Calculated properties

When Cs2HgCl4 [Pnma] is calculated with r2SCAN+rVV10, the cell length a is 9.870 Å, the b is 7.431 Å and the lattice parameter c is 13.136 Å. Experimentally, it has a = 9.814, b = 7.602, c = 13.42 Å (295 K, diffraction, on the paper's own axes).

We ran revTPSS on La$_3$S$_4$ [I$\bar{4}$3d, #220] and found that its cell length a is 8.706 Å. As measured, it has a = 8.724 Å (single crystal, 300 K).

We ran r2SCAN+rVV10 on AgInTe2 [I-42d] and found that its cell length a is 6.481 Å and its lattice parameter c is 12.740 Å. Measurements on it find a = 6.42, c = 12.59 Å (chalcopyrite, 298 K).

We ran r2SCAN0 on Bi12TiO20 [I23] and found that its cell length a is 10.165 Å. In experiments on it, a = 10.188 Å (X-ray diffraction).

When monoclinic molybdenum dioxide [P2$_1$/c, #14] is calculated with r2SCAN+D4, the cell length a is 5.526 Å, the b is 4.864 Å, the lattice parameter c is 5.626 Å and the lattice angle β is 120.21 °. Experimentally, it has a = 5.611, b = 4.856, c = 5.628 Å (monoclinic, on the paper's own axes).

When LiBa$_4$Ta$_3$O$_{12}$ [P6$_3$mc, #186] is calculated with r2SCAN0, the cell length a is 5.771 Å and the lattice parameter c is 19.056 Å. In experiments on it, a = 5.802, c = 19.085 Å (diffraction).

When MgCr2O4 [Fd-3m] is calculated with DFT-PBE, the cell length a is 8.390 Å. As measured, it has a = 8.329 Å (293 K, diffraction).

When zircon-type holmium orthovanadate is calculated with RPBE, the cell length a is 7.242 Å and the lattice parameter c is 6.338 Å. As measured, it has a = 7.122, c = 6.289 Å (tetragonal zircon type, 300 K, powder XRD).